We ran r2SCAN+rVV10 on Ge2As2Te5 (P-3m1) (-1.5% uniaxial strain along [11-20]) and found that its lattice constant a is 4.106 Å, its c-axis lattice parameter is 16.96 Å, its crystal density is 6.313 g/cc, its mean nearest-neighbour distance is 2.872 Å, its shortest As nearest-neighbour distance is 2.811 Å and its distance from As to its farthest first-shell neighbor is 3.013 Å. In experiments on unstrained Ge2As2Te5 (trigonal, P-3m1), a = 4.084, c = 17.01 Å and the density is 6.3 g/cm³ (X-ray density). When Ba2CaS4Sr (P2/m, no. 10) ([100] axis strained uniaxially by +0.75%) is calculated with DFT-HSE06, the lattice constant a is 7.568 Å, the b-axis length is 4.331 Å, the c-axis lattice parameter is 7.527 Å, the crystal density is 3.788 g/cc, the mean nearest-neighbour distance is 3.024 Å and the shortest S nearest-neighbour distance is 2.970 Å. We ran DFT-r2SCAN on cesium bromide (CsBr) (P63/mmc, no. 194) and found that its lattice constant a is 5.039 Å, its c-axis lattice parameter is 8.880 Å, its crystal density is 3.620 g/cc, its mean nearest-neighbour distance is 3.659 Å and its average distance between Br and its 6 nearest neighbours is 3.659 Å. When CsBr (CsCl structure, Pm-3m) is measured, the density is 4.45 g/cm³ (293 K, X-ray). When Ruddlesden-Popper strontium orthotitanate (+0.5% (110) biaxial strain) is calculated with DFT-r2SCAN, the lattice constant a is 3.898 Å, the c-axis lattice parameter is 12.68 Å, the crystal density is 4.951 g/cc, the mean nearest-neighbour distance is 2.120 Å, the shortest Ti nearest-neighbour distance is 1.949 Å and the distance from Ti to its farthest first-shell neighbor is 1.996 Å. Experiment gives unstrained Sr2TiO4 (I4/mmm) a density of 4.7 g/cm³. Experiment gives unstrained Sr2TiO4 (K2MgF4 type, I4/mmm) a = 3.884, c = 12.6 Å. We ran DFT-r2SCAN on Ba6S2Se3Te (C2/m, no. 12) and found that its lattice constant a is 14.83 Å, its b-axis length is 6.672 Å, its c-axis lattice parameter is 9.390 Å, its crystal density is 4.720 g/cc, its mean nearest-neighbour distance is 3.250 Å and its angle β between the conventional lattice vectors a and c is 108.4 deg. When Si2Te (Cmcm, no. 63) (pressurized to 8 GPa) is calculated with r2SCAN+rVV10, the lattice constant a is 3.819 Å, the b-axis length is 18.88 Å, the c-axis lattice parameter is 3.753 Å, the crystal density is 4.512 g/cc, the mean nearest-neighbour distance is 2.362 Å and the shortest Te nearest-neighbour distance is 2.487 Å. When InAl2GaAs2Sb2 (Pm) (+0.75% biaxial strain in the (010) plane) is calculated with DFT-r2SCAN, the lattice constant a is 7.033 Å, the b-axis length is 4.239 Å, the c-axis lattice parameter is 7.401 Å, the crystal density is 4.755 g/cc, the mean nearest-neighbour distance is 2.546 Å and the shortest As nearest-neighbour distance is 2.447 Å. When Al2CaPt3 (P6/mmm, no. 191) is calculated with DFT-r2SCAN, the lattice constant a is 5.594 Å, the c-axis lattice parameter is 3.900 Å, the crystal density is 10.67 g/cc, the mean nearest-neighbour distance is 2.648 Å and the average distance between Pt and its 8 nearest neighbours is 2.665 Å. We ran DFT-PBEsol on Al2GaInN4 (P-42m, no. 111) and found that its lattice constant a is 4.562 Å, its c-axis lattice parameter is 4.546 Å, its crystal density is 5.170 g/cc and its mean nearest-neighbour distance is 1.945 Å. We ran DFT-PBEsol on CY5 (C2/m, no. 12) and found that its lattice constant a is 6.114 Å, its b-axis length is 3.529 Å, its c-axis lattice parameter is 15.04 Å, its crystal density is 4.716 g/cc, its mean nearest-neighbour distance is 2.966 Å and its average distance between C and its 6 nearest neighbours is 2.441 Å. When K2PbGeBr6 (R3) (at 3 GPa) is calculated with DFT-HSE06, the lattice constant a is 7.840 Å, the c-axis lattice parameter is 17.93 Å, the crystal density is 4.372 g/cc, the mean nearest-neighbour distance is 2.833 Å, the shortest Pb nearest-neighbour distance is 2.920 Å and the distance from Pb to its farthest first-shell neighbor is 2.951 Å. We ran DFT-HSE06 on AsBa4BiO8 (Cmmm, no. 65) ([100] axis strained uniaxially by -1.5%) and found that its lattice constant a is 5.755 Å, its b-axis length is 13.53 Å, its c-axis lattice parameter is 5.946 Å, its crystal density is 6.895 g/cc, its mean nearest-neighbour distance is 2.185 Å and its shortest Bi nearest-neighbour distance is 2.294 Å. We ran DFT-r2SCAN on PdSi2 (Fm-3m) and found that its lattice constant a is 5.771 Å, its crystal density is 5.620 g/cc, its mean nearest-neighbour distance is 2.499 Å and its average distance between Pd and its 8 nearest neighbours is 2.499 Å. When MoN2Ti3 (Imm2, no. 44) is calculated with DFT-r2SCAN, the lattice constant a is 4.158 Å, the b-axis length is 4.174 Å, the c-axis lattice parameter is 8.592 Å, the crystal density is 5.959 g/cc and the mean nearest-neighbour distance is 2.021 Å. We ran HSE06+D3 on P (R-3m) (at 6 GPa) and found that its lattice constant a is 7.265 Å, its c-axis lattice parameter is 9.862 Å, its crystal density is 2.738 g/cc, its mean nearest-neighbour distance is 2.174 Å, its shortest P nearest-neighbour distance is 2.174 Å and its distance from P to its farthest first-shell neighbor is 2.176 Å. As measured, P (cubic P4, I-43m) at ambient pressure has a density of 1820 kg/m³ (298 K). We ran DFT-r2SCAN on SnGe4Se4Te (R3m) (+1.5% biaxial strain in the (0001) plane) and found that its lattice constant a is 4.089 Å, its c-axis lattice parameter is 53.13 Å, its crystal density is 5.521 g/cc, its mean nearest-neighbour distance is 2.728 Å, its shortest Se nearest-neighbour distance is 2.679 Å and its distance from Se to its farthest first-shell neighbor is 3.161 Å. We ran DFT-r2SCAN on O2PdRb2 (Immm, no. 71) and found that its lattice constant a is 3.198 Å, its b-axis length is 6.202 Å, its c-axis lattice parameter is 9.019 Å, its crystal density is 5.742 g/cc, its mean nearest-neighbour distance is 2.397 Å and its average distance between Rb and its 17 nearest neighbours is 3.296 Å. We ran DFT-r2SCAN on AsGa3InNP2 (Pmm2, no. 25) and found that its lattice constant a is 3.830 Å, its b-axis length is 7.592 Å, its c-axis lattice parameter is 5.361 Å, its crystal density is 5.059 g/cc, its mean nearest-neighbour distance is 2.192 Å and its shortest Ga nearest-neighbour distance is 1.975 Å. We ran r2SCAN+D3(BJ) on Ga4Te3Se (P3m1) (at 1.5 GPa) and found that its lattice constant a is 3.958 Å, its c-axis lattice parameter is 16.25 Å, its crystal density is 5.579 g/cc, its mean nearest-neighbour distance is 2.503 Å, its shortest Te nearest-neighbour distance is 2.623 Å and its distance from Te to its farthest first-shell neighbor is 2.627 Å. We ran DFT-r2SCAN on RaCaSeTe (R3m) and found that its lattice constant a is 4.654 Å, its c-axis lattice parameter is 23.09 Å, its crystal density is 5.438 g/cc, its mean nearest-neighbour distance is 3.206 Å and its average distance between Ca and its 6 nearest neighbours is 3.167 Å. When Mo4STe7 (P3m1) (-3% uniaxial strain along [0001]) is calculated with r2SCAN+rVV10, the lattice constant a is 3.503 Å, the c-axis lattice parameter is 27.07 Å, the crystal density is 7.558 g/cc, the mean nearest-neighbour distance is 2.670 Å, the shortest S nearest-neighbour distance is 2.467 Å and the distance from S to its farthest first-shell neighbor is 2.467 Å. When γ-triphosphorus pentanitride ([100] axis strained uniaxially by -1%) is calculated with DFT-r2SCAN, the lattice constant a is 2.585 Å, the b-axis length is 12.90 Å, the c-axis lattice parameter is 4.426 Å, the crystal density is 3.666 g/cc, the mean nearest-neighbour distance is 1.658 Å and the shortest N nearest-neighbour distance is 1.564 Å. As measured, P3N5 (Imm2) has a = 2.617 Å (powder, synchrotron XRD, on the paper's own axes). As measured, unstrained P3N5 (γ, Imm2) has a density of 3.65 g/cm³. We ran DFT-PBEsol on AlCaIr2Y (C2, no. 5) and found that its lattice constant a is 6.983 Å, its b-axis length is 8.630 Å, its c-axis lattice parameter is 3.997 Å, its crystal density is 9.083 g/cc, its mean nearest-neighbour distance is 2.690 Å and its average distance between Y and its 15 nearest neighbours is 3.261 Å. When CdIn4MgO8 (F-43m, no. 216) is calculated with DFT-r2SCAN, the lattice constant a is 9.081 Å, the crystal density is 6.422 g/cc and the mean nearest-neighbour distance is 2.132 Å.